Simulation summary

BeN₂Ti (space group P3̄m1, no. 164)
functional: r2SCAN+rVV10
ΔHf: -1.38 eV atom⁻¹

HfSeS (space group I4/m)
functional: a learned potential, which relaxed it where DFT didn't
MLIP-relaxed volume: 26.50 Å3/atom
formation energy ΔEf predicted by a machine-learned interatomic potential (MLIP) for its own relaxed structure: -1.597 eV atom⁻¹
energy above hull after MLIP-only relaxation: 78 meV/atom

crystal of SnSe grown at anion share 1 and a temperature of 460 °C, with sodium doping of 10^19.35 per cm³
functional: HSE (33% exact exchange) defect energies in mass action
log10 hole carrier concentration (cm-3): 19.37
log10 of the number of compensating elementary charges per cm³: 15.01
chemical potential excess over saturation: -0.0381 eV

Ba₃H₃P (space group R3̄c, no. 167)
functional: r2SCAN
mean atomic volume: 26.2 Å3/atom

Si: the Si(001) surface with 1 Al and 3 N added, structure 9cc9ff
functional: PBEsol
energy referenced to the starting point: 0.12 eV

CaO₄U (space group R3̄m, no. 166)
functional: r2SCAN
mean atomic volume: 12.7 Å3/atom

NdNi₂Tb₂ (space group C2/m, no. 12)
functional: r2SCAN
mean atomic volume: 23.2 Å3/atom

GeInIrLaSn (space group P4/nmm, no. 129), (001) facet
functional: RPBE
DFT-RPBE CH₃ adsorption energy: 0.87 eV

CoLuO₃ (space group P2₁/m, no. 11), element: O, temperature: 1200, vacancies: 2
functional: PET-MAD, by classical dynamics
base-10 logarithm of the oxygen ion conductivity (or its upper limit) at 1200 K with 2% vacancies on the oxygen sublattice from molecular dynamics using a universal machine-learning potential: -0.88 S/cm
Arrhenius activation energy of oxygen diffusivity with 2% of oxygen sites unoccupied from MD simulations using a foundation potential: 0.28 eV

B₂BeO₄ (space group R3̄, no. 148)
functional: r2SCAN
magnetic moment: 0.00 μB per atom

ErKTe₂ (space group R3̄m, no. 166)
functional: r2SCAN+rVV10
mean atomic volume: 34.5 Å3/atom
experiment: volume = 34.06 Å³/atom (diffraction)

alpha-FeNaO₂
functional: r2SCAN+U
mean atomic volume: 10.6 Å3/atom
experiment: FeNaO2 (Pna21): volume = 13.60 Å³/atom (diffraction)

AsCa₂I (space group R3̄m, no. 166)
functional: HSE06
calculated minimum vertical gap between the valence and conduction bands: 2.57 eV

AlEuF₅ (space group C2/m, no. 12)
functional: r2SCAN, with faces that a learned potential relaxed and DFT didn't
formation energy of a 5 nm nanoparticle from MLIP-relaxed slabs (no DFT relaxation): -3.884 eV atom⁻¹

BaGd2O4 (space group Pnma), interstitial O
functional: r2SCAN
binding energy Eb of one inserted O atom: -0.19 eV
volume change on inserting one O atom: 8.3 Å^3
ΔM_tot of the cell on adding one O atom: 0.00 Bohr magnetons

Y2BiO2 (space group I4/mmm)
functional: r2SCAN+rVV10
volumetric mass density: 6.98 g/cm^3
E_compound − E_competing phases: -71 meV/atom
E_coh: 6.38 eV atom⁻¹
density of states at the Fermi energy: 0.12 per eV per atom